Relaxed structures from a DFT study of InGaZnO4 (R3m) with Pb on 25% of the Ga sites (3.1×10²¹ cm⁻³); crystal with Ga and Zn in separate layers, periodic array of neutral dopants, at the undoped r2SCAN lattice

They can include metastable forms, forms that only their symmetry keeps from distorting, and reference structures, such as a clean host or a free molecule. Many lattices were held, and may come from another functional.

A doped cell (Ga3In4PbZn4O16, net moment 0.1 μB), relaxed in r2SCAN on the undoped crystal's lattice:
{"group": "R3m", "cell": {"a": 6.621, "c": 25.765}, "sites": [["Ga", "9b", 0.0049, 0.5024, 0.0679], ["In", "3a", 0, 0, 0.2816], ["In", "9b", 0.0029, 0.5014, 0.284], ["O", "3a", 0, 0, 0.1581], ["O", "3a", 0, 0, 0.4031], ["O", "3a", 0, 0, 0.577], ["O", "3a", 0, 0, 0.9885], ["O", "9b", 0.0041, 0.5021, 0.1457], ["O", "9b", 0.0045, 0.5022, 0.5773], ["O", "9b", 0.006, 0.503, 0.9919], ["O", "9b", 0.0344, 0.5172, 0.4026], ["Pb", "3a", 0, 0, 0.0726], ["Zn", "3a", 0, 0, 0.5012], ["Zn", "9b", 0.0135, 0.5067, 0.5024]]}
